{"formula": "thallium lanthanum neptunium oxide (Tl₄LaNp₃O₁₂)", "sg": "Im3̄m, #229", "xc": "HSE06", "theoretical electronic band gap [eV]": 2.75}
{"formula": "LiAgGeO₃", "sg": "Pnma, #62", "xc": "HSE06", "theoretical electronic band gap [eV]": 2.50}
{"formula": "BaSrGaGeN", "sg": "P21/m", "xc": "r2SCAN+rVV10", "theoretical electronic band gap [eV]": 0.08}
{"formula": "CaIn2S4", "sg": "Imma", "xc": "HSE06", "theoretical electronic band gap [eV]": 1.38, "observed": "CaIn2S4 (Fd-3m): band gap 1.98 eV"}
{"formula": "ScMn4Si2", "sg": "Cmmm", "xc": "r²SCAN", "theoretical electronic band gap [eV]": 0.00}
{"formula": "intermetallic Ag₃Zn₄", "sg": "I4/mmm, #139", "xc": "r²SCAN", "theoretical electronic band gap [eV]": 0.00}
{"formula": "potassium cadmium oxide (K₆CdO₄)", "sg": "P6₃mc, #186", "xc": "HSE06", "theoretical electronic band gap [eV]": 3.02}
{"formula": "Ba₆Te₅Se", "sg": "C2/m, #12", "xc": "r2SCAN+rVV10", "theoretical electronic band gap [eV]": 1.94}
{"formula": "cesium rubidium copper antimonide (Cs₂Rb₃CuSb₂)", "sg": "R3̄m, #166", "xc": "HSE06", "theoretical electronic band gap [eV]": 1.60}
{"formula": "sodium lithium copper fluoride (Na₂LiCuF₆)", "sg": "P2₁/c, #14", "xc": "r²SCAN", "theoretical electronic band gap [eV]": 2.16}
{"formula": "K₂CdSbH", "sg": "P2₁/m, #11", "xc": "HSE06", "theoretical electronic band gap [eV]": 1.51}
{"formula": "barium palladium arsenide (BaPd₂As₂)", "sg": "I4/mmm, #139", "xc": "HSE06", "theoretical electronic band gap [eV]": 0.00, "observed": "BaPd2As2 (P4/mmm): band gap 0 eV (a metal, no gap)"}
{"formula": "Ag₄SiO₄", "sg": "P4₂/n, #86", "xc": "GW (G0W0 from r2SCAN)", "theoretical electronic band gap [eV]": 2.01}
{"formula": "yttrium scandium selenide (YSc₄Se₆)", "sg": "Cmcm, #63", "xc": "HSE06", "theoretical electronic band gap [eV]": 0.00}
{"formula": "Ca2CrO4(IO3)2·H2O", "sg": "P21/c", "xc": "HSE06", "theoretical electronic band gap [eV]": 4.26}
{"formula": "C₈H₈Br₂", "sg": "P2₁/c, #14", "xc": "HSE06", "theoretical electronic band gap [eV]": 3.93}
{"formula": "hafnium titanium iron arsenide (HfTi₂Fe₄As₄)", "sg": "Pm, #6", "xc": "r²SCAN", "theoretical electronic band gap [eV]": 0.00}
{"formula": "IrN₂Cl₄", "sg": "P1̄, #2", "xc": "HSE06", "theoretical electronic band gap [eV]": 1.06}
{"formula": "intermetallic Sc₂CrAl₃", "sg": "R3̄m, #166", "xc": "r²SCAN", "theoretical electronic band gap [eV]": 0.00}
{"formula": "C15H12N4S", "sg": "P-1", "xc": "r2SCAN+rVV10", "theoretical electronic band gap [eV]": 2.50}
{"formula": "C2H20CuLi2N6O22P6", "sg": "P-1", "xc": "HSE06", "theoretical electronic band gap [eV]": 4.11}
{"formula": "Sr₃AlSbO₇", "sg": "I4mm, #107", "xc": "r²SCAN", "theoretical electronic band gap [eV]": 1.90}
{"formula": "thallium niobium selenide (Tl₃NbSe₄)", "sg": "I4̄3m, #217", "xc": "HSE06", "theoretical electronic band gap [eV]": 2.61}
{"formula": "RbYbCl3", "sg": "P63/mmc", "xc": "HSE06", "theoretical electronic band gap [eV]": 2.60}
{"formula": "Fe6Ni5Pt", "sg": "Cmmm", "xc": "HSE06", "theoretical electronic band gap [eV]": 0.00}
{"formula": "C16H10I2O2", "sg": "C2/c", "xc": "HSE06", "theoretical electronic band gap [eV]": 3.17}
{"formula": "Ba2CaSb2", "sg": "P21/c", "xc": "r2SCAN+rVV10", "theoretical electronic band gap [eV]": 1.60}
{"formula": "intermetallic Zr₂WZn", "sg": "P4/mmm, #123", "xc": "r²SCAN", "theoretical electronic band gap [eV]": 0.00}
{"formula": "zinc indium fluoride (Zn₃In₂F₈)", "sg": "C2/m, #12", "xc": "HSE06", "theoretical electronic band gap [eV]": 3.45}
{"formula": "rubidium gadolinium chloride (RbGdCl₄)", "sg": "P2/c, #13", "xc": "HSE06", "theoretical electronic band gap [eV]": 6.10}
{"formula": "intermetallic HfPt₂Zn₃", "sg": "P6/mmm, #191", "xc": "r²SCAN", "theoretical electronic band gap [eV]": 0.00}
{"formula": "ordered NaBr₀.₂₅Cl₀.₇₅", "sg": "Pm3̄m, #221", "xc": "HSE06", "theoretical electronic band gap [eV]": 6.19}